{"compound": "PtRu3", "space_group": "P-6m2", "system": "-0.5% equibiaxial strain in (0001)", "method": "GGA-PBE", "DOS within ~0.2 eV of EF [states/eV per atom]": 1.040}
{"compound": "NdBa2SbO6", "space_group": "R-3", "method": "GGA-PBE", "magnetization M [μB/atom]": 0.30}
{"compound": "NiAs-type CuSn", "system": "+1.5% [0001] uniaxial strain", "method": "PET-OMAD-S (machine-learned potential)", "cell volume per atom [Å^3/atom]": 18.4, "measured": "unstrained CuSn (P63/mmc): volume = 19.33 Å³/atom (diffraction)"}
{"compound": "bismoclite (bismuth oxychloride)", "method": "PBE+D3(BJ)", "static dielectric constant ε0": 40.0}
{"compound": "Cu2InGaO4", "space_group": "C2/m", "method": "mBJ", "average electron effective mass [m_e]": 0.56}
{"compound": "tungsten sulfoselenide", "system": "sheet", "method": "r2SCAN+SOC", "remark": "doubtful", "ionization energy [eV]": 5.04}
{"compound": "Ni2PtTiSi8", "space_group": "Cmmm", "method": "r²SCAN", "remark": "doubtful: it includes the strain energy of another functional's geometry", "enthalpy of formation [eV atom⁻¹]": -0.26}
{"compound": "orthorhombic zirconium ruthenium phosphide", "method": "r²SCAN", "cell length a [angstrom]": 6.451, "b-axis length [angstrom]": 3.879, "cell parameter along the c axis [angstrom]": 7.317, "crystallographic density Dx [g/cc]": 8.100, "mean nearest-neighbour (NN) spacing [angstrom]": 2.515, "min. P–1NN distance [angstrom]": 2.397, "measured": "a = 6.401, b = 3.868, c = 7.32 Å (on the paper's own axes)"}
{"compound": "perovskite barium zirconium sulfide", "system": "+1% equibiaxial strain in (100)", "method": "GGA-PBEsol", "remark": "doubtful", "static dielectric constant ε0": 30.0, "measured": "unstrained BaZrS3 (distorted perovskite (GdFeO3 type), Pnma): static permittivity = 80 (single crystal, impedance spectroscopy)"}
{"compound": "wurtzite copper(I) iodide", "space_group": "P6_3mc", "method": "PBE+D2", "cell volume per atom [Å^3/atom]": 26.3, "measured": "volume = 28.51 Å³/atom (diffraction)"}
{"compound": "sulvanite-type copper tantalum sulfide", "space_group": "P-43m", "system": "constrained to the Cu3TaSe4 lattice", "method": "DFT-LDA", "calculated minimum direct energy gap [eV]": 2.284}
{"compound": "VZrMo2Se8", "space_group": "P-3m1", "method": "r2SCAN+rVV10", "calculated band gap [eV]": 0.00}
{"compound": "GeSc4Te7", "space_group": "P-3m1", "method": "rVV10", "directionally averaged hole effective mass (harmonic mean) [m_e]": 0.404, "GH [GPa]": 18.92, "VRH-averaged elastic modulus E [GPa]": 47.62, "single-crystal elastic constant C11 [GPa]": 71.67, "single-crystal elastic constant C12 [GPa]": 19.72}
{"compound": "MoTiSnSe6", "space_group": "Cm", "system": "constrained to the SnTiMoS6 lattice", "method": "GGA-PBEsol", "calculated band gap [eV]": 0.00}
{"compound": "Ta2LiNaO6", "space_group": "R32", "system": "+1.5% [1-100] uniaxial strain", "method": "GGA-PBE", "remark": "doubtful", "average electron effective mass [m_e]": 0.57}
{"compound": "NbMoCN", "space_group": "R3m", "method": "PET-MAD-S 1.6 (machine-learned potential)", "single-crystal elastic constant C44 [GPa]": 100.1, "polycrystalline Poisson's ratio ν (Hill average)": 0.354, "longitudinal sound speed in the polycrystalline material [km/s]": 6.914, "S-wave velocity of the polycrystalline material [km/s]": 3.283, "elastic Debye temperature θD [K]": 497.0}
{"compound": "PbSnS4", "space_group": "I-4", "method": "DFT-LDA", "directionally averaged hole effective mass (harmonic mean) [m_e]": 0.254}
{"compound": "Zn2Be", "space_group": "Amm2", "method": "DFT-LDA", "cell volume per atom [Å^3/atom]": 11.4}
{"compound": "SnZrSe2Te2", "system": "sheet", "method": "GGA-PBE", "remark": "doubtful", "DOS within ~0.2 eV of EF [states/eV per atom]": 0.209}
{"compound": "InGaAlP3", "space_group": "P3m1", "method": "GFN1-xTB (tight binding)", "cell volume per atom [Å^3/atom]": 23.1}
{"compound": "ordered TaAs0.5P0.5", "space_group": "P-6m2", "system": "+3% [11-20] uniaxial strain", "method": "SevenNet-0 (machine-learned potential)", "lowest zone-center optical phonon frequency (negative if imaginary) [1/cm]": 104.1}
{"compound": "tantalum pentoxide", "space_group": "Cmmm", "method": "PET-OMat-S (machine-learned potential)", "cell volume per atom [Å^3/atom]": 14.1, "measured": "Ta2O5 (Pmmm): volume = 12.73 Å³/atom (diffraction)"}
{"compound": "L12 PtNi3", "space_group": "Pm-3m", "method": "MACE-MPA-0 (machine-learned potential)", "GH [GPa]": 92.86, "VRH-averaged elastic modulus E [GPa]": 243.2, "single-crystal elastic constant C11 [GPa]": 292.2, "single-crystal elastic constant C12 [GPa]": 172.9, "single-crystal elastic constant C44 [GPa]": 124.9, "polycrystalline Poisson's ratio ν (Hill average)": 0.309}
{"compound": "NbZrO4", "space_group": "P-4m2", "system": "+0.75% equibiaxial strain in (001)", "method": "r²SCAN", "cell volume per atom [Å^3/atom]": 11.0}
{"compound": "V2WCrN2", "space_group": "P4mm", "method": "GGA-PBE", "crystallographic density Dx [g/cc]": 9.627, "mean nearest-neighbour (NN) spacing [angstrom]": 2.024, "cell length a [angstrom]": 2.907, "cell parameter along the c axis [angstrom]": 7.463, "V-site bond length averaged over the 5 nearest neighbours [angstrom]": 2.079}
{"compound": "GaIn5P6", "space_group": "P3m1", "method": "PET-OMat-S+D3(BJ) (machine-learned potential)", "remark": "without LO-TO splitting", "highest-frequency Γ mode without LO–TO splitting [1/cm]": 357}
{"compound": "GeC2O6", "space_group": "C2", "method": "MACE-MPA-0 (machine-learned potential)", "remark": "without LO-TO splitting", "highest-frequency Γ mode without LO–TO splitting [1/cm]": 1063}
{"compound": "Na2CO3", "space_group": "C2/m", "system": "+3% uniaxial strain along [001], other dimensions held", "method": "GGA-PBEsol", "average electron effective mass [m_e]": 0.61}
{"compound": "β-Sn", "space_group": "I41/amd", "method": "GGA-PBEsol", "DOS within ~0.2 eV of EF [states/eV per atom]": 0.468, "mean carrier speed at the Fermi energy [10⁵ m/s]": 12.92}
{"compound": "InSn", "space_group": "Pm-3m", "method": "GGA-PBEsol", "cell length a [angstrom]": 3.728, "crystallographic density Dx [g/cc]": 7.484, "mean nearest-neighbour (NN) spacing [angstrom]": 3.229}
{"compound": "HfAl2SrO6", "space_group": "P4/mmm", "method": "GGA-PBEsol", "enthalpy of formation [eV atom⁻¹]": -3.06}
{"compound": "SnCdO2", "space_group": "P4/nmm", "method": "GGA-PBEsol", "cell volume per atom [Å^3/atom]": 19.3}